With MACE-MPA-0+D3(BJ) (machine-learned potential), we obtain for ordered Ba₀.₅Sr₀.₅LaNO in No. 160 (2 + 2 superlattice) a volume per atom of 18.7 Å³/atom.
With PET-OMat-S (machine-learned potential), we obtain for Nb6GeSb in Pm-3 (1 + 1 superlattice) an elastic Debye temperature θD of 318.7 K.
Calculations on Ti₂TaNbC₃ in No. 11 (2 + 2 superlattice) with DFT (PBEsol) yield a volume per atom of 11.7 Å³/atom.
Calculations on ordered IrRh₂Al₁.₅Ga₁.₅ in No. 47 (1 + 1 superlattice) with HSE12s yield a D(E) averaged from about 0.4 eV below to about 0.4 eV above EF of 0.242 states/eV per atom.
With DFT (PBEsol), we obtain for Hf₃Nb₃Sn₂ in No. 155 (1 + 1 superlattice) a volume per atom of 19.5 Å³/atom.
Calculations on TiAg₃ in No. 59 with MS0 (remark: doubtful: it includes the strain energy of another functional's geometry) yield a ΔHf of -0.01 eV/atom.
Calculations on ordered PbSn₂S₂Te₀.₅Se₀.₅ in No. 8 (2 + 2 superlattice) with HSE06 hybrid DFT yield a calculated VBM–CBM gap of 1.41 eV.
Calculations on Na₂GeO₃ in No. 36 with MACE-MPA-0 (machine-learned potential) yield a ΔHf of -1.93 eV/atom.
Calculations on TiCuAu in No. 191 (2 + 2 superlattice) with LAK yield a D(E) averaged from about 0.4 eV below to about 0.4 eV above EF of 0.678 states/eV per atom.
With r2SCAN meta-GGA, we obtain for wurtzite ZnS in P63mc a volume per atom of 19.6 Å³/atom. In the lab, it shows a volume of 19.81 Å³/atom (diffraction).
With PBEsol+DMFT, we obtain for HfPtCo₂Ni₂ in No. 115 (2 + 2 superlattice) a calculated VBM–CBM gap of 0.00 eV.
Calculations on Sc4AuCu2Cd in R-3m with r2SCAN+D3(BJ) yield a D(E) averaged from about 0.4 eV below to about 0.4 eV above EF of 0.720 states/eV per atom.
Calculations on ordered Rb₀.₅K₀.₅O in No. 39 (1 + 1 superlattice) with PBE0 yield an onset energy of strong light absorption (abs. coeff. 10/μm) of 5.400 eV, a reflectance at 589 nm of 4.942 %, a real refractive index (589 nm) of 1.572, an extinction coefficient k at 589 nm of 0.000, a real refractive index (193 nm) of 1.536 and an extinction coefficient k at 193 nm of 0.085.
Calculations on rocksalt KCl with r2SCAN+D4 yield a static relative permittivity of 4.6. Experiment gives it a static permittivity of 4.64.
Calculations on ordered Ta₁.₅Nb₁.₅Te in No. 155 (1 + 1 superlattice) with r2SCAN meta-GGA yield a volume per atom of 18.3 Å³/atom.
With r2SCAN meta-GGA, we obtain for ZnSiAsP in No. 81 (2 + 2 superlattice) a calculated VBM–CBM gap of 1.48 eV.
With DFT (PBEsol), we obtain for PtAuAg₂ in No. 166 (4 + 4 superlattice) a ΔHf of -0.05 eV/atom.
Calculations on TaFe₂Ni₂Zn in No. 115 (2 + 2 superlattice) with DFT-LDA yield a D(E) averaged from about 0.4 eV below to about 0.4 eV above EF of 0.987 states/eV per atom, an electron spin polarization in an energy window around EF of -6.96 % and a largest local spin magnetic moment μ_spin of 0.478 Bohr magnetons.
Calculations on VFe₂Si in No. 216 with DFT-LDA yield a D(E) averaged from about 0.4 eV below to about 0.4 eV above EF of 0.894 states/eV per atom, an electron spin polarization in an energy window around EF of -20.23 % and a largest local spin magnetic moment μ_spin of 1.986 Bohr magnetons.
With PET-OMAD-S (machine-learned potential), we obtain for ordered Cs₁.₅Rb₀.₅KAs in No. 156 a single-crystal elastic constant C44 of 6.17 GPa, a highest zone-center phonon frequency of the computed cell of 126.2 cm^-1, a VRH Poisson's ratio of 0.256, a longitudinal sound velocity vl (polycrystalline) of 2.426 km/s, a polycrystalline transverse sound velocity of 1.388 km/s and an elastic Debye temperature θD of 132.6 K.
Calculations on A15 Cr₃Ge with RPA@r2SCAN yield a ΔHf of -0.14 eV/atom.
With HSE06 hybrid DFT, we obtain for Pd₂AlSn in No. 14 (2 + 2 superlattice) a D(E) averaged from about 0.4 eV below to about 0.4 eV above EF of 0.229 states/eV per atom.
With r2SCAN meta-GGA, we obtain for Ni4BC in P-6m2 (1 + 1 superlattice) a ρ of 7.816 g/cm^3, an average nearest-neighbor distance of 1.958 Å, an a of 2.639 Å, a lattice constant c of 9.074 Å, an avg. distance from B to its 6 NNs of 1.993 Å and an avg. distance from C to its 6 NNs of 1.923 Å.
Calculations on CeSnO₄ in No. 166 (2 + 2 superlattice) with PET-OMat-S (machine-learned potential) yield a volume per atom of 12.5 Å³/atom.
Calculations on cubic Laves phase GdAl₂ with DFT (PBEsol) yield a volume per atom of 20.0 Å³/atom.
Calculations on LaPtGaN in P4/nmm with BEEF-vdW yield a D(E) averaged from about 0.4 eV below to about 0.4 eV above EF of 0.340 states/eV per atom.
Calculations on Cu₄Sn₂BiSb in No. 187 (1 + 1 superlattice) with MS2 yield a D(E) averaged from about 0.4 eV below to about 0.4 eV above EF of 0.379 states/eV per atom.
With r2SCAN meta-GGA, we obtain for Sn3Ge3S2Se2Te2 in Pmn21 (2 + 2 superlattice) an avg. distance from Sn to its 6 NNs of 3.048 Å.
Calculations on HfZrAl in No. 12 (2 + 2 superlattice) with PET-MAD-S 1.6 (machine-learned potential) yield a ΔHf of -0.27 eV/atom.
With DFT (PBEsol), we obtain for Y2Hf4C3N3 in P2/c (2 + 2 superlattice) a volume per atom of 12.7 Å³/atom.
With AM05, we obtain for AgIn₃SbAsSe₂ in No. 25 (1 + 1 superlattice) (remark: doubtful: it includes the strain energy of another functional's geometry) a ΔHf of -0.26 eV/atom.
Calculations on NaLaNiCuAs2 in P-6m2 (2 + 2 superlattice) with AM05 yield a D(E) averaged from about 0.4 eV below to about 0.4 eV above EF of 0.525 states/eV per atom.